DFT results

orthorhombic V2B3 [Cmcm] | DFT-r2SCAN | volume: 8.2 Å³/atom; vs experimental value: volume 8.41 Å³/atom (diffraction)
MgAt2 [P42/nmc] | r2SCAN+D4+SOC | volume: 44.4 Å³/atom
triclinic NbSe2IBr [P-1] | r2SCAN+D3(BJ) | volume: 28.0 Å³/atom
orthorhombic Zn3CdS2Se2 [Amm2] | MACE-MPA-0 (machine-learned potential) | volume: 23.4 Å³/atom
Rb2NbSeCl5 [I4mm] | PET-MAD-S 1.6 (machine-learned potential) | volume: 29.1 Å³/atom
tetragonal PdLaSiN [P4/nmm] | DFT-HSE06 | volume: 16.5 Å³/atom
LaScIn2O6 [R-3], +0.8% uniaxial strain along [11-20] | SevenNet-l3i5+D3(BJ) (machine-learned potential) | volume: 15.2 Å³/atom
tetragonal Pb5C4Ge [I-4] | r2SCAN+rVV10 | volume: 20.6 Å³/atom
rhombohedral Hf2CSn [R-3m] | r2SCAN+SOC | volume: 17.5 Å³/atom
MgZn3O4 [Cmmm] | DFT-PBEsol | volume: 9.7 Å³/atom
orthorhombic ordered Cd0.6Zn0.4Te [Imm2] | r2SCAN+D3(BJ)-ATM | volume: 31.9 Å³/atom
Y2Se3 [P-3m1] | DFT-HSE06 | volume: 26.8 Å³/atom
rhombohedral Ga3AlCu2O8 [R-3m] | MACE-MPA-0 (machine-learned potential) | volume: 10.5 Å³/atom
tetragonal TiScMg [I4mm] | DFT-r2SCAN | volume: 21.2 Å³/atom
rhombohedral SnZnPAs [R3m] | rSCAN | volume: 24.0 Å³/atom
tetragonal LuOI [P4/nmm] | PET-OMat-S+D3(BJ) (machine-learned potential) | volume: 21.9 Å³/atom; vs experimental value: volume 22.80 Å³/atom (293 K, diffraction)
tetragonal Al2GaP2As [I-4m2], +4.5% (001) biaxial strain | PBEsol+D3(BJ) | volume: 21.6 Å³/atom
rhombohedral NbLaBa2O6 [R-3] | DFT-r2SCAN | volume: 16.2 Å³/atom; vs experimental value: NbLaBa2O6 (C2/m): volume 15.61 Å³/atom (300 K, diffraction)
Ti2PtLiIn2 [P-6m2] | DFT-r2SCAN | volume: 17.4 Å³/atom
monoclinic HfSe3 [P21/m], uniaxial strain ε = -1.5% along [010] | rVV10 | volume: 24.2 Å³/atom
LaScNi2Ga2 [P-3m1] | DFT-PBEsol | volume: 17.8 Å³/atom
monoclinic ordered Ga0.5Al0.5N [Cm], uniaxial strain ε = +0.75% along [100] | DFT-PBEsol | volume: 11.0 Å³/atom
Mn2CoSn [F-43m], +1.2% uniaxial strain along [111] | DFT-r2SCAN | volume: 15.0 Å³/atom
orthorhombic ordered Sn0.125Ge0.25Si0.625 [Pmm2] | DFT (LDA) | volume: 21.8 Å³/atom
monoclinic ordered Si0.5Ge0.375Sn0.125 [Cm] | HSEsol | volume: 23.0 Å³/atom
cubic ordered Si0.625Ge0.375 [P-43m] | DFT (LDA) | volume: 20.6 Å³/atom
RuCu2 [I4/mmm] | PET-MAD-S 1.6 (machine-learned potential) | volume: 12.4 Å³/atom
tetragonal ZrYAs [P4/nmm] | optB86b-vdW | volume: 22.0 Å³/atom
orthorhombic Al2GaAs3 [C2221] | WC | volume: 23.3 Å³/atom
rhombohedral AgSbF6 [R-3] | PBEsol+D3(BJ) | volume: 13.9 Å³/atom; vs experimental value: AgSbF6 (Ia-3): volume 14.70 Å³/atom (diffraction)
trigonal Al6AsSb5 [P3m1] | PET-OMAD-S (machine-learned potential) | volume: 28.1 Å³/atom
orthorhombic AlIn3SbN3 [Pmm2] | DFT-r2SCAN | volume: 18.0 Å³/atom